Computed values

crystal & space group & case & method & remark & result & expt. \\
\hline
ordered Hf0.5Zr0.5Cu3 & Pmm2, No. 25 & Fe_Cu center (site 3 of 4), 1-in-24 replacement & SevenNet-0 (machine-learned potential) & doubtful: it relaxed to a cell whose proportions differ from the given one's by over 8% & substitution energy 0.20 eV & - \\
Pd2Si & Fm-3m & Ga substituting for Si, 1 in 8 & r²SCAN+SOC & - & electronic density of states near the Fermi level (within about 0.4 eV) 0.414 states/eV per atom & - \\
AuLaSi & Cmcm, No. 63 & - & HISS & - & mean atomic volume 23.2 A^3/atom & - \\
RbMgBiCl6 & P312 & neutral Ar interstitial, 27-atom cell, from the pure elements & DFT-r2SCAN & - & formation enthalpy 0.42 eV & - \\
Zn4Mg3O7 & C2/m, No. 12 & neutral Vac_Zn center (site 1 of 2), vs. pure elements, 42 atoms/cell & mBEEF & doubtful: it includes the strain energy of another functional's geometry & formation enthalpy 4.74 eV & - \\
SnNb4C2S & P-6m2, No. 187 & neutral Vac_Sn center, vs. pure elements, 32 atoms/cell & DFT-PBEsol & doubtful & formation enthalpy 1.87 eV & - \\
V & Pm-3n, No. 223 & (001) face, thickness t = 6.5 Å & MS-PBEl & - & electronic density of states near the Fermi level (within about 0.2 eV) 1.514 states/eV per atom & - \\
ZnZr2N & R-3m, No. 166 & (11-20) face, thickness t = 4.9 Å & r²SCAN+SOC & - & work function φ 3.54 eV & - \\
Ba4SnP & P4/mmm & (101) surface, 4.6 Å film & DFT-HSE06 & doubtful: it includes the strain energy of another functional's geometry & γ_surf 0.34 J m⁻² & - \\
MnTiF6 & Fm-3m & - & DFT-HSE06 & doubtful & directionally averaged hole effective mass (harmonic mean) 1.470 mₑ & - \\
La3Ag5Zn6 & C2/m & neutral La vacancy (18-fold site), 28-atom cell & DFT-HSE06 & - & electronic density of states near the Fermi level (within about 0.4 eV) 0.460 states/eV per atom & - \\
ZnSnS2 & Cm, No. 8 & - & r²SCAN+D3(BJ)-ATM+SOC & - & m_e* 0.32 mₑ & - \\
PNO & P32 & Si substituting for P, 1 in 18 & DFT-PBEsol & - & calculated widest gap in the density of states around E_F 5.108 eV; calculated HOMO-LUMO energy gap ΔE_HL 0.020 eV & - \\
Th2S2SeH2 & R-3m & sheet, 1 layer & rVV10 & - & ΔE_f -1.49 eV per atom & - \\
Ga2MnSbO8 & Cmmm, No. 65 & neutral Vac_O center (next to 1 Ga, 1 Mn and 1 Sb), vs. pure elements, 24 atoms/cell & DFT-PBEsol & - & formation enthalpy 1.56 eV & - \\
VTaGe & Pnma, No. 62 & (010) face, thickness t = 6.8 Å & DFT-PBEsol & - & electronic density of states near the Fermi level (within about 0.2 eV) 0.716 states/eV per atom & - \\
Ti3Ge2 & P4/mbm, No. 127 & neutral Ge_Ti center (4-fold site), in the germanium-rich limit, using a cell of 30 atoms & optB86b-vdW & doubtful: it includes the strain energy of another functional's geometry & formation enthalpy 0.54 eV & - \\
ScGe2TaO8 & I-4m2, No. 119 & neutral Vac_Ge center (site 1 of 2), simulation box of 24 atoms & DFT-r2SCAN & - & cell spin magnetic moment 4 Bohr magnetons & - \\
Sn5Mg & P-62m, No. 189 & (10-10) face, thickness t = 14.8 Å & DFT-HSE06 & - & calculated bandgap 0.00 eV & - \\
SnPb2MgSe4 & P-1, No. 2 & neutral Vac_Pb center, vs. pure elements, 32 atoms/cell & PET-OMat-S (machine-learned potential) & - & formation enthalpy 1.14 eV & - \\
Ca4GeTe5 & I4/mmm & - & DFT-HSE06 & - & n at 193 nm 1.876; extinction coefficient k at 193 nm 2.043 & - \\
Hf3Si2 & P4/mbm, No. 127 & Ru_Hf center (4-fold site), 1-in-24 replacement & vdW-DF-C09 & - & electronic density of states near the Fermi level (within about 0.4 eV) 0.638 states/eV per atom & - \\
Ti2CrCN2 & I4mm & neutral N interstitial, 30-atom cell, from the pure elements & r²SCAN+rVV10 & not the ground state; doubtful: it includes the strain energy of another functional's geometry & formation enthalpy 3.25 eV & - \\
SnCsFBr2 & P-1, No. 2 & neutral Br_i center, vs. pure elements, 30 atoms/cell & DFT-r2SCAN & - & formation enthalpy 0.83 eV & - \\
Sn6Co4Ca & I-42m, No. 121 & (001) face, thickness t = 4.6 Å & DFT-r2SCAN & - & γ_surf 1.19 J m⁻² & - \\
TiNaCsO3 & Cmcm, No. 63 & Se_O center (6-fold site), 1-in-24 replacement & MACE-MPA-0+D3(BJ) (machine-learned potential) & - & substitution energy 3.85 eV & - \\
Ti5Te4 & I4/m, No. 87 & neutral Vac_Te center, simulation box of 27 atoms & DFT-r2SCAN & - & electronic density of states near the Fermi level (within about 0.4 eV) 0.950 states/eV per atom & - \\
β-As2Te3 & R-3m, No. 166 & - & HSE06+D3(BJ) & - & calculated widest gap in the density of states around E_F 0.472 eV; calculated HOMO-LUMO energy gap ΔE_HL 0.472 eV & As2Te3 (C2/m): band gap 0.43 eV \\
Ni4Co4Fe & I4/mmm, No. 139 & (001) face, thickness t = 3.5 Å & DFT (LDA) & - & largest on-site spin moment 2.997 Bohr magnetons & - \\
ordered Cd0.5Zn0.5S & P-4m2, No. 115 & (100) face, thickness t = 5.9 Å & DFT-HSE06 & - & γ_surf 0.46 J m⁻² & - \\
orthorhombic Cu2GeSe3 & - & vanadium replacing Cu, 1-in-10 replacement & DFT-r2SCAN & - & a-axis lattice constant 4.101 Å; b 11.74 Å; unit-cell edge length c 5.469 Å; average nearest-neighbor distance at the 4-coordinate dopant site 2.461 Å; volume change per atom 1.697 % & - \\
SrO & P63/mmc, No. 194 & (10-11) face, thickness t = 6.0 Å & N12-SX & - & calculated minimum direct band gap 3.060 eV & SrO (Fm-3m): smallest direct gap 5.79 eV (at X, at an unstated temperature, by optical measurements, on a single crystal) \\